Compound; Space group; System; Method; Remark; Result; experimental value
C2K2Pd; P-3m1; -; evGW0; -; computed band gap E_g 2.70 eV; optical gap 2.55 eV (at the absorption edge's inflection point, at an unstated temperature, by diffuse reflectance, on a powder)
AgCsTe; P2_13; -; DFT-r2SCAN; -; computed band gap E_g 1.48 eV; -
FeNi3Si4; R3; -; DFT-r2SCAN; -; "elastic shear modulus 98 GPa; modulus of elasticity in tension 253 GPa"; -
SrSnSe2; Fd-3m; -; r²SCAN+rVV10; -; E_f -1.36 eV atom⁻¹; -
ORuZr6; P-1; (213) facet; DFT-r2SCAN; -; specific surface energy 1.88 J/m2; -
HfOs4Sc2Ti; I4/mmm; -; DFT-r2SCAN; -; magnetization M 0.00 Bohr magnetons per atom; -
AsGa2Ge9Ta6; C2; -; DFT-r2SCAN; -; "mass per unit volume 11.25 g/cm3; energy above the lowest-energy combination of other phases 54 meV atom⁻¹; atomisation energy per atom 5.29 eV atom⁻¹; N(E_F) 0.36 per eV per atom"; -
Bi8CaK3Ni6Sc6Se3Y3; P3m1; -; r²SCAN+rVV10; -; "equilibrium crystal shape (ECS) flatness 5.06; fractional area of the dominant set of symmetry-equivalent faces on the Wulff polyhedron 73 %; Wulff-averaged surface energy 0.41 J/m2; nanoparticle formation energy (size 5 nm) -0.848 eV atom⁻¹; sphericity (Wulff construction) 0.61"; -
GeMg2N4Si; Pc; -; r²SCAN+rVV10; -; "elastic shear modulus 101 GPa; modulus of elasticity in tension 255 GPa"; -
KMg4P3; R-3m; P vacancy; a hydrogen-like model (on r²SCAN's band mass); a hydrogen-like estimate; E_C − E_D (DD-RSH-CAM) 0.04 eV; -
CsSc2ZrTe2; P4/mmm; -; DFT-r2SCAN; -; "highest magnetic moment on any atom 0.96 μB; magnetic polarization J 0.00 T; energy gain of the FM state over the most stable alternative spin configuration -211 meV per magnetic atom"; -
Be2Si2SbAs3; C2; -; DFT-r2SCAN; -; E_f -0.19 eV atom⁻¹; -